Calculated properties

Compound  Space group  Case  measured  Theory  Remark  Result
AlIn2P2As  P3m1  at a (0001) biaxial strain of +1.5%, indices referred to the ordered structure's axes  -  B3LYP  -  calculated largest energy gap near the Fermi level 1.787 eV; calculated gap between the highest occupied and lowest unoccupied levels 1.787 eV
HfTiO4  I41/a  -  -  PW91  doubtful: the cell and its end members may not have kept one structure  ΔE_mix vs. P42/nmc HfO2 and P42/nmc TiO2 -62.61 meV atom⁻¹
MgCdSSe  P3m1  (11-20) surface, 8.4 Å film  -  HSE06@PBE  -  calculated Eg^dir 2.942 eV
intermetallic Mn3Ir  P63/mmc  (0001) slab, film 7.9 angstroms in thickness  -  DFT (LDA)  doubtful  density of states within about 0.2 eV of the Fermi energy 1.133 states/eV per atom
hafnium zirconium oxide (HfZrO4)  Pc  (010) slab, film 15.2 angstroms in thickness  -  HSE06@PBE  -  ionisation energy 8.20 eV
strontium zinc nitride (Sr2ZnN2)  I4/mmm  -  volume 19.24 Å³/atom (diffraction)  DFT-PBEsol  -  volume per atom 18.6 Å³/atom
intermetallic GaAl  C2/m  neutral V_Al, calculated in a cell of 36 atoms  -  DFT (r2SCAN)  -  density of states within about 0.4 eV of the Fermi energy 0.369 states/eV per atom
intermetallic Fe3CoPdNi  Amm2  (010) slab, film 5.6 angstroms in thickness  -  r2SCAN+rVV10  doubtful: it includes the strain energy of another functional's geometry  specific surface energy 2.56 J/m²
scheelite HfGeO4  -  -  -  DFT (r2SCAN)  -  calculated largest energy gap near the Fermi level 4.713 eV; calculated gap between the highest occupied and lowest unoccupied levels 4.713 eV
Nb2S3Se  P3m1  -  -  optB88-vdW  doubtful  density of states within about 0.4 eV of the Fermi energy 0.693 states/eV per atom
HgCd2SSe2  Imm2  (100) slab, film 6.4 angstroms in thickness  -  PBE+D3(BJ)  -  EA 4.34 eV
strontium zirconium manganese oxide (Sr2ZrMnO6)  P4/mmm  -  -  PW91  not the ground state  magnetic moment per atom 0.30 Bohr magnetons per atom
CsCNO  Pnma  (100) slab, film 11.7 angstroms in thickness  -  HSE06@PBE  -  ionisation energy 6.79 eV
Si7CGe6  P1  neutral V_Si (site 5 of 7), calculated in a cell of 28 atoms  -  GFN1-xTB (tight binding)  -  density of states within about 0.4 eV of the Fermi energy 0.307 states/eV per atom
fcc La  -  (001) slab, film 12.8 angstroms in thickness  -  DFT (LDA)  doubtful  density of states within about 0.2 eV of the Fermi energy 1.509 states/eV per atom
W4S7Se  P3m1  Cl_S (site 7 of 7), site fraction 1/21  -  rev-vdW-DF2  -  calculated largest energy gap near the Fermi level 0.303 eV; calculated gap between the highest occupied and lowest unoccupied levels 0.000 eV
intermetallic Fe2Ni  Cmme  (110) slab, film 3.5 angstroms in thickness  -  DFT-PBEsol  doubtful: the cell's symmetry or starting geometry may have kept it from a lower structure  work function Φ 4.44 eV
Hf2SnSiO8  Imm2  -  -  DFT-PBE  -  aggregate compressional wave velocity VP 6.549 km/s; polycrystalline shear wave velocity 3.533 km/s; elastic Debye temperature θD 519.2 K
Ta2NbTe6  Cm  -  -  DFT-PBE  -  closest atom–atom distance 2.680 Å
BP  -  S_P in a sheet, site fraction 1/16  -  DFT (LDA)  doubtful: the moment doesn't fit the electron count, so bands are partly filled on this k-mesh  net spin magnetisation per cell 0.506 Bohr magnetons; maximum atom-resolved spin moment 0.061 Bohr magnetons
wurtzite MgTe  -  -  formation enthalpy -208 kJ/mol (powder, tabulated experimental enthalpy)  PET-OMAD-S+D3(BJ) (machine-learned potential)  -  formation enthalpy -0.76 eV atom⁻¹
gallium aluminum nitride (GaAlN2)  P3m1  Mn_Al (site 2 of 2), 12.5% Mn-doped, under +2% (0001) epitaxial strain  -  DFT-PBE  -  lattice parameter a 3.237 Å; c-axis lattice parameter 10.16 Å; ⟨dNN⟩ (dopant site, 4-fold coordination) 1.996 Å; ΔV/V (per-atom volumes) -0.105 %
cadmium mercury telluride (Cd3HgTe4)  P-43m  -  Cd0.75Hg0.25Te (alloy, F-43m): optical gap 1.15 eV (film, electrodeposited as x = 0.72, annealed at 300 C with Hg loss, optical absorption)  hybrid DFT (HSE06)  -  calculated VBM–CBM gap 0.98 eV
magnesium zinc oxide (MgZnO2)  Pmn21  (100) slab, film 8.2 angstroms in thickness  -  DFT-PBEsol  -  EA 3.61 eV